Computed values

GaScRa$_2$O$_5$ (P-6m2, No. 187)
functional: NEVPT2
energy of Cr³⁺'s ⁴T2 band: 2.11 eV
energy of Cr³⁺'s ⁴T1(F) band: 3.12 eV

CN–Si$_6$–F slab with an applied strain of +1% and electron doping of 1.8×10¹³ cm⁻²
functional: LDA (charged gate)
Stark shift of the gap: -156 meV
capacitance-equivalent thickness: 1.80 nm

LuInSe2 (R-3m), compare: mixture
functional: BEEF-vdW
formation energy in BEEF-vdW: -1.281 eV per atom
spread of the formation energy over BEEF-vdW's ensemble: 0.092 eV per atom
spread of the energy above the mixture of its competing phases: 50 meV per atom
share of the ensemble in which it lies below the mixture of its competing phases: 65 %

rock salt rubidium chloride
functional: r2SCAN meta-GGA
electronic permittivity by r2SCAN: 2.28
measured: electronic permittivity = 2.18 (298 K)

CsAs$_4$O$_6$I(0001) slab (P6/mmm, No. 191)
functional: band alignment in G0W0 (on r²SCAN's bands)
ionisation energy by G0W0 at the most stable face: 7.44 eV
electron affinity by G0W0: 2.96 eV

WSe$_2$:Nb (N_Nb = 10^20.55 cm⁻³, T$_{growth}$ = 900 °C, anion share = 0.5)
functional: HSE06 defect energies with mass action
log10 of the holes per cm³: 20.55
log10 of the solubility per cm³: 20.89
supersaturation: -0.198 eV

Ca3Ir4Ge4 (I-43m), (110) surface, another cut
functional: r²SCAN+rVV10
surface energy: 1.60 J/m²

OV⁰ in 3C-SiC at (+1.5, +1.5, 0)% strain
functional: r²SCAN with broken-symmetry determinants
zero-spin state above the triplet: 0.18 eV

CO2 (Pa-3)
functional: r2SCAN meta-GGA
net moment: 0.00 μB per atom

TiLaKO$_4$ (P4/nmm, No. 129)
functional: r2SCAN meta-GGA
calculated band gap: 2.90 eV
measured: band gap = 4.09 eV (powder)

melilite-type Al$_2$Ca$_2$GeO$_7$
functional: r2SCAN meta-GGA
volume: 12.8 Å³ per atom

La$_4$O$_4$ICl$_3$ (P4mm, No. 99)
functional: r²SCAN+rVV10
density: 5.62 g/cm³
energy above competing phases: 12 meV/atom
cohesive energy: 6.26 eV/atom